Calculated properties

| Compound | Space group | Method | Volume [Å³/atom] | measured |
|---|---|---|---|---|
| Li2InAlSi2 | I-42d | r2SCAN+rVV10 | 18.5 | - |
| ZrSiTe | P4/nmm | r2SCAN+rVV10 | 22.3 | volume = 21.66 Å³/atom (295 K, diffraction) |
| Ti5Re8Cu | P4/mmm | DFT-r2SCAN | 14.9 | - |
| WMoS4 | P-3m1 | r2SCAN+rVV10 | 18.3 | - |
| Hg3Mo8Se16 | P-3m1 | r2SCAN+rVV10 | 22.3 | - |
| Nb3CAs | Cmcm | DFT-PBEsol | 14.5 | - |
| pyrochlore Y2Pt2O7 | - | DFT-HSE06 | 11.9 | - |
| Fe4N | I4/mmm | DFT-r2SCAN | 10.7 | Fe4N (P-43m): volume = 10.89 Å³/atom (diffraction) |
| Al2GeAs | P-4m2 | DFT-r2SCAN | 23.3 | - |
| Cu2CdSiS4 | I-42m | DFT-HSE06 | 19.4 | Cu2CdSiS4 (Pmn21): volume = 19.24 Å³/atom (diffraction) |
| K5MnZrNbO5F6 | P-42_1m | r2SCAN+U+rVV10 | 15.2 | - |
| RbK2Bi2InS6 | P-3m1 | r2SCAN+rVV10 | 26.2 | - |